Computed values

We ran PBE+SOC on BaGe [Cmcm] and found that its D(E) averaged from about 0.2 eV below to about 0.2 eV above EF is 0.315 states/eV per atom and its average electron speed at the Fermi level is 3.566 10⁵ m/s.
When NaMnO2 [P-1] ([001] axis strained uniaxially by +1%) is calculated with PBE+U, the magnetic moment per atom is 0.00 μ_B/atom.
When RuFe6 [C2/m] (+3% uniaxial strain along [010]) is calculated with GGA-PBEsol, the d_max from Ru to its first coordination shell is 2.865 Å and the average Poisson strain is -0.781 %.
We ran GGA-PBE on tetragonal ZrOS [P4/nmm] (+1% (001) biaxial strain) and found that its volume per atom is 14.1 Å³/atom. As measured, unstrained ZrOS (P213) has a volume of 15.40 Å³/atom (diffraction).
When antifluorite Na2S is calculated with HSE03, the theoretical electronic band gap is 3.33 eV.
We ran GGA-PBEsol on BaSrRu2O6 [P4/mmm] (-0.5% (100) biaxial strain) and found that its volume per atom is 12.3 Å³/atom.
We ran r²SCAN on In3PAs2 [C2] (C2 site ordering, fraction of unlike pairs = 56%) and found that its energy difference ΔE with respect to the C2 arrangement having 50% dissimilar-atom pairs is 0.923 meV/atom.
When Ag [P6/mmm] is calculated with GGA-PBEsol (remark: without LO-TO splitting), the top zone-centre optical mode is 178 cm-1.